tetragonal Mg2S3SeZn2 (space group P4/mmm, No. 123); HSE06 hybrid DFT; volume 17.6 Å3/atom
Ba2CuO2ClBr (space group Fmm2); DFT-LDA; volume 19.5 Å3/atom
triclinic Al6Co6Li6Nb4TaV (space group P1, No. 1); r2SCAN meta-GGA; volume 13.2 Å3/atom
tetragonal LaO4Ta (space group I41/a, No. 88); r2SCAN meta-GGA; volume 14.1 Å3/atom; vs observed: LaO4Ta (Cmc21): volume = 13.72 Å³/atom (diffraction)
monoclinic MnO5Se2 (space group C2/c, No. 15); DFT (PBEsol); volume 13.8 Å3/atom; vs observed: MnO5Se2 (Pbcn): volume = 14.21 Å³/atom (diffraction)
monoclinic AuTa8 (space group C2/m, No. 12); r2SCAN meta-GGA; volume 17.9 Å3/atom
monoclinic Br2ISc (space group C2/m, No. 12); rVV10; volume 33.2 Å3/atom
rhombohedral Cu3STe3V (space group R3m, No. 160); HSE06 hybrid DFT; volume 25.0 Å3/atom